Computed values

compound & space group & case & functional & remark & result & experiment \\
\hline
monoclinic HgGa$_{4}$As$_{4}$S & Cm, monoclinic & temperature: 300 & DFT (r2SCAN) & - & LTC in the direction of easiest heat flow at 300 K from the phonon Boltzmann equation at the r2SCAN level 5.83 W m⁻¹ K⁻¹; Tr(κ$_{L}$)/3 of the isotopically pure material at 300 K (BTE, r2SCAN functional) 4.18 W m⁻¹ K⁻¹; fractional four-phonon contribution to the inverse lifetime of heat-carrying phonons at 300 K from Boltzmann transport theory at the r2SCAN level 20.0 %; mean free path above which phonons carry half of the heat at 300 K (Boltzmann transport, r²SCAN) 26.3 nm; lattice thermal conductivity along the a axis at 300 K from the Boltzmann transport equation with r2SCAN 3.55 W m⁻¹ K⁻¹; phonon thermal conductivity along b at 300 K from r²SCAN Boltzmann transport calculations 5.83 W m⁻¹ K⁻¹ & - \\
BaTh₂S₅ & P2₁/c & - & r2SCAN+rVV10 & - & LTC in the direction of easiest heat flow at 300 K from the phonon Boltzmann equation at the r2SCAN level 2.39 W m⁻¹ K⁻¹ & - \\
trigonal Pr$_{4}$Ge$_{2}$Cl$_{3}$ & P$\bar{3}$m1, trigonal & - & rev-vdW-DF2 & - & mean atomic volume 28.2 Å³/atom & - \\
Sc6IrZnO & F-43m & - & DFT (r2SCAN) & - & mean atomic volume 18.1 Å³/atom & - \\
chalcopyrite-ordered GaSb$_{0.5}$As$_{0.5}$ & - & - & ensemble Monte Carlo (on r2SCAN's valleys corrected by HSE06) & - & transient electron drift velocity averaged over the initial 50 nm at 100 kV/cm 5.71 10⁷ cm/s; electron v$_{d}$ (100 kV/cm) 0.59 10⁷ cm/s & - \\
chalcopyrite copper aluminium diselenide & - & - & DFT (r2SCAN) & - & computed E$_{P}$ at the smallest direct gap 1.84 eV & - \\
MgGaTi(PO4)3 & R3c & - & r2SCAN+U & - & theoretical density 3.33 g/cm3; signed distance to the hull of all other phases (positive above) 10 meV atom⁻¹ & - \\
tetragonal manganese gallium silicide Mn$_{5}$Ga$_{2}$Si & I4/mmm, tetragonal & - & DFT (r2SCAN) & the magnetic order is undecided & maximum magnetic moment on an individual atom 3.51 μ_B; magnetization 0.76 T; absolute value of the spin polarization at E$_{F}$ 21 %; FM stabilisation energy against the most favourable competing order -60 meV per magnetic atom & - \\
orthorhombic ZnAlSbTe & Pmm2, orthorhombic & carriers: holes, per-atom: 0.1 & DFT (r2SCAN) & - & r2SCAN-calculated critical temperature for superconductivity at a hole doping level of 0.1 per atom 0.2 K; r2SCAN superconducting transition temperature from anisotropic theory with 0.1 holes per atom 0.2 K; electron-phonon coupling strength calculated with r2SCAN at a hole concentration of 0.1 per atom 0.36; logarithmic average frequency of the Eliashberg function α²F(ω) from r2SCAN with 0.1 doped holes per atom 9.4 meV & - \\
tetragonal copper magnesium tin telluride Cu$_{2}$MgSnTe$_{4}$ & I$\bar{4}$, tetragonal & temperature: 300 & r2SCAN+rVV10 & - & LTC in the direction of easiest heat flow at 300 K from the phonon Boltzmann equation at the r2SCAN level 6.38 W m⁻¹ K⁻¹; Tr(κ$_{L}$)/3 of the isotopically pure material at 300 K (BTE, r2SCAN functional) 6.47 W m⁻¹ K⁻¹; fractional four-phonon contribution to the inverse lifetime of heat-carrying phonons at 300 K from Boltzmann transport theory at the r2SCAN level 18.8 %; mean free path above which phonons carry half of the heat at 300 K (Boltzmann transport, r²SCAN) 141.6 nm; lattice thermal conductivity along the a axis at 300 K from the Boltzmann transport equation with r2SCAN 6.38 W m⁻¹ K⁻¹; phonon thermal conductivity along b at 300 K from r²SCAN Boltzmann transport calculations 6.38 W m⁻¹ K⁻¹ & - \\
orthorhombic stannic oxide (SnO$_{2}$) & Fdd2, orthorhombic & - & hybrid DFT (HSE06) & - & computed E$_{g}$ (direct) 3.52 eV & SnO2 (P42/mnm): band gap = 3.6 eV (0 K) \\
stannite Cu2MnSnS4 & I-42m & - & DFT (r2SCAN) & - & net spin moment 0.00 μB/atom & saturation moment per atom = 0.5875 μB (in a saturating field, 1.4 K, vibrating-sample magnetometry) \\
tetragonal ZnGa$_{2}$GeN$_{4}$ & I$\bar{4}$2m, tetragonal & - & DFT (r2SCAN) & - & LTC in the direction of easiest heat flow at 300 K from the phonon Boltzmann equation at the r2SCAN level 88.79 W m⁻¹ K⁻¹ & - \\
monoclinic calcium manganese oxide CaMn$_{2}$O$_{4}$ & P2$_{1}$/c, monoclinic & - & r2SCAN+U & - & mean atomic volume 12.4 Å³/atom & CaMn2O4 (Pbcm): volume = 10.82 Å³/atom (20 K, diffraction) \\
Sc3Co2ZnIn3 & P-62m & - & DFT (r2SCAN) & - & theoretical density 6.58 g/cm3; signed distance to the hull of all other phases (positive above) 77 meV atom⁻¹; cohesive energy 3.69 eV per atom; Fermi-level density of states 0.40 per eV per atom & - \\
cubic ordered Ga$_{0.125}$Al$_{0.875}$P & F$\bar{4}$3m, cubic & - & Boltzmann equation in r2SCAN+rVV10 & - & max-to-min anisotropy ratio of the phonon thermal conductivity at 300 K from r²SCAN BTE calculations 1.00; κ$_{lat}$ along the lowest-conductivity axis (T = 300 K, BTE, r²SCAN) 56.56 W m⁻¹ K⁻¹; average phonon broadening relative to mode frequency at 300 K from the BTE with the r2SCAN functional 0.34 %; mean phonon thermal conductivity κ$_{ph}$ at 300 K calculated using r2SCAN with van der Waals corrections 56.6 W m⁻¹ K⁻¹ & - \\
monoclinic calcium tantalum molybdenum oxide Ca$_{2}$TaMoO$_{6}$ & P2$_{1}$/c, monoclinic & - & r2SCAN+U & - & theoretical density 6.14 g/cm3; signed distance to the hull of all other phases (positive above) -35 meV atom⁻¹ & - \\
orthorhombic lead indium telluride PbIn$_{2}$Te$_{4}$ & Cccm, orthorhombic & - & hybrid DFT (HSE06) & - & computed energy band gap 1.33 eV & - \\
trigonal strontium zinc tantalate (Sr$_{3}$ZnTa$_{2}$O$_{9}$) & P$\bar{3}$m1, trigonal & - & DFT (r2SCAN) & - & compression modulus 162 GPa & - \\
Ruddlesden–Popper Sr$_{3}$Ti$_{2}$O$_{7}$ & - & - & G0W0@r2SCAN, with spin-orbit coupling where it matters, at 300 K & - & G0W0 electron density-of-states effective mass 1.47 m_e & - \\
hexagonal intermetallic TmCuAl & P$\bar{6}$2m, hexagonal & - & r2SCAN, for the best-conducting or the mean polarisation & above a zero of ε1 at 1.43 eV that is too damped to count & lowest plasmon energy (best-conducting or mean polarization) 14.75 eV & - \\
bcc wolfram & - & - & the Boltzmann equation for a metal (on r2SCAN's electron-phonon coupling, with PBEsol's spin-orbit correction) & - & electron MFP at 300 K (r²SCAN, incl. SOC correction if any) 22.0 nm; resistivity due to electron-phonon scattering at 300 K 5.21 uOhm cm; r2SCAN square-wire resistivity ρ (w = 8 nm, T = 300 K, any SOC correction included) 19.9 uOhm cm; Drude relaxation time at 300 K (r2SCAN, with any spin-orbit correction) 20.5 fs; resistivity along the most resistive direction divided by that along the least resistive (r²SCAN, any spin-orbit correction included) 1.00; electrical resistivity due to phonon scattering at 300 K in the direction of highest conductivity (r²SCAN plus any spin-orbit coupling correction) 5.21 uOhm cm & resistivity = 5.5 μΩ cm (bulk value) \\
monoclinic rubidium barium oxide Rb$_{2}$BaO$_{2}$ & P2$_{1}$/c, monoclinic & - & PBE0 & - & computed energy band gap 3.40 eV & - \\
orthorhombic intermetallic Sr$_{2}$Ag$_{3}$ & Cmcm, orthorhombic & - & DFT (r2SCAN) & - & shear modulus G 15 GPa; Young's modulus of elasticity 39 GPa & - \\